We ran EAM (force field) on NiFe3 [Pmmm] (remark: doubtful: it relaxed to a cell whose proportions differ from the given one's by over 8%; without LO-TO splitting) and found that its highest-frequency Γ mode without LO–TO splitting is 284 1/cm.

When InGa2As3 [C222] is calculated with r2SCAN (remark: without LO-TO splitting), the highest-frequency Γ mode without LO–TO splitting is 255 1/cm.

When CaMg6La [P-6m2, hexagonal] is calculated with PET-OMat-S (machine-learned potential) (remark: without LO-TO splitting), the highest-frequency Γ mode without LO–TO splitting is 219 1/cm.

When ordered CuIn0.5Al0.5S1.5Se0.5 [P1, triclinic] is calculated with PET-MAD-S 1.6 (machine-learned potential) (remark: without LO-TO splitting), the highest-frequency Γ mode without LO–TO splitting is 414 1/cm.

When LiVF6 [C2/m, monoclinic] is calculated with PBEsol (remark: without LO-TO splitting), the highest-frequency Γ mode without LO–TO splitting is 674 1/cm.

We ran PBEsol on TaPd2P2 [P-3m1, trigonal] (remark: without LO-TO splitting) and found that its highest-frequency Γ mode without LO–TO splitting is 350 1/cm.

We ran r2SCAN on ordered Cs0.5RbK0.5S [P-4m2, tetragonal] (uniaxial [100] strain of +2.4%) (remark: without LO-TO splitting) and found that its highest-frequency Γ mode without LO–TO splitting is 178 1/cm.

We ran HSE06 on Ba2MgS3 [P-3m1, trigonal] (remark: without LO-TO splitting) and found that its highest-frequency Γ mode without LO–TO splitting is 296 1/cm.

When AgIn2BiS2 [I-4m2, tetragonal] is calculated with PBEsol (remark: without LO-TO splitting), the highest-frequency Γ mode without LO–TO splitting is 260 1/cm.

We ran r2SCAN on chalcopyrite magnesium silicon phosphide [I-42d, tetragonal] (uniaxial [110] strain of +1%) (remark: without LO-TO splitting) and found that its highest-frequency Γ mode without LO–TO splitting is 481 1/cm.

We ran PET-MAD-S 1.6 (machine-learned potential) on Zr4AlAsN2 [P-6m2, hexagonal] (remark: without LO-TO splitting) and found that its highest-frequency Γ mode without LO–TO splitting is 481 1/cm.

We ran PET-OMat-S (machine-learned potential) on NaGaAs [C2/m, monoclinic] (biaxially strained by -2% in the (001) plane) (remark: without LO-TO splitting) and found that its highest-frequency Γ mode without LO–TO splitting is 249 1/cm.

We ran SevenNet-l3i5 (machine-learned potential) on Bi2Sn3P6 [R3m, rhombohedral] (remark: without LO-TO splitting) and found that its highest-frequency Γ mode without LO–TO splitting is 213 1/cm.

When ordered SnS0.25Te0.75 [R-3m, rhombohedral] (uniaxial strain ∥ [11-20]: +2%, transverse dimensions constant) is calculated with PBEsol (remark: without LO-TO splitting), the highest-frequency Γ mode without LO–TO splitting is 180 1/cm.

When ordered Hf0.6Zr0.4S1.2Se0.8 [P3m1, trigonal] is calculated with rVV10 (remark: without LO-TO splitting), the highest-frequency Γ mode without LO–TO splitting is 323 1/cm.

We ran LDA on HfCu2 [P6/mmm] (remark: without LO-TO splitting) and found that its highest-frequency Γ mode without LO–TO splitting is 251 1/cm.

We ran PBEsol on ordered HgGeP1.5As0.5 [C2, monoclinic] (remark: without LO-TO splitting) and found that its highest-frequency Γ mode without LO–TO splitting is 366 1/cm.

When rock salt rubidium chloride [Fm-3m, cubic] is calculated with r2SCAN (remark: without LO-TO splitting), the highest-frequency Γ mode without LO–TO splitting is 119 1/cm. Experiment gives RbCl (Fm-3m) a highest zone-centre phonon of 118 cm⁻¹ (film, far-infrared transmission).

We ran HSE06 on BaMgTe2 [Cmcm, orthorhombic] (remark: without LO-TO splitting) and found that its highest-frequency Γ mode without LO–TO splitting is 283 1/cm.

We ran PET-OMAD-S (machine-learned potential) on Si3CGe2 [I-4m2, tetragonal] (uniaxial [110] strain of -1.2%) (remark: without LO-TO splitting) and found that its highest-frequency Γ mode without LO–TO splitting is 577 1/cm.

We ran r2SCAN on SnSiO4 [Pmmm] (remark: without LO-TO splitting) and found that its highest-frequency Γ mode without LO–TO splitting is 933 1/cm.

We ran LDA on TaFeAuAl [F-43m, cubic] (remark: not the ground state; without LO-TO splitting) and found that its highest-frequency Γ mode without LO–TO splitting is 257 1/cm.

We ran MACE-MPA-0 (machine-learned potential) on NbAuAl [P-6m2, hexagonal] (remark: without LO-TO splitting) and found that its highest-frequency Γ mode without LO–TO splitting is 288 1/cm.

We ran MACE-MPA-0 (machine-learned potential) on B2 AuMg [Pm-3m] (+1.5% biaxial strain in the (001) plane) (remark: without LO-TO splitting) and found that its highest-frequency Γ mode without LO–TO splitting is 180 1/cm.

We ran PET-MAD-S 1.6 (machine-learned potential) on BaAl2AuZn [I4mm, tetragonal] (remark: without LO-TO splitting) and found that its highest-frequency Γ mode without LO–TO splitting is 245 1/cm.

We ran PET-MAD-S 1.6 (machine-learned potential) on WPd2In [P4/mmm, tetragonal] (remark: without LO-TO splitting) and found that its highest-frequency Γ mode without LO–TO splitting is 182 1/cm.

When HgBe4S2Te3 [R3m, rhombohedral] is calculated with MACE-MPA-0 (machine-learned potential) (remark: doubtful: it relaxed to a cell whose proportions differ from the given one's by over 8%; without LO-TO splitting), the highest-frequency Γ mode without LO–TO splitting is 522 1/cm.

When Cs2AuAs [Cmcm, orthorhombic] (biaxially strained by +1.5% in the (001) plane, cell otherwise fixed) is calculated with PBEsol (remark: without LO-TO splitting), the highest-frequency Γ mode without LO–TO splitting is 202 1/cm.

When ordered LiSn0.5Ge0.5Se1.5S0.5 [Cm, monoclinic] (biaxially strained by +1.6% in the (100) plane) is calculated with PBEsol (remark: without LO-TO splitting), the highest-frequency Γ mode without LO–TO splitting is 350 1/cm.

We ran PBEsol on MgYScNi2 [I-4m2, tetragonal] (at the lattice parameters of MgYScPt2) (remark: without LO-TO splitting) and found that its highest-frequency Γ mode without LO–TO splitting is 320 1/cm.

We ran r²SCAN+D3(BJ) on InGaSe2I2 [Cm] (+1.5% biaxial strain in the (010) plane, other dimensions held) (remark: without LO-TO splitting) and found that its highest-frequency Γ mode without LO–TO splitting is 262 1/cm.

When L12 TiPd3 [Pm-3m] (+2% biaxial strain in the (001) plane) is calculated with HSEsol (remark: without LO-TO splitting), the highest-frequency Γ mode without LO–TO splitting is 225 1/cm.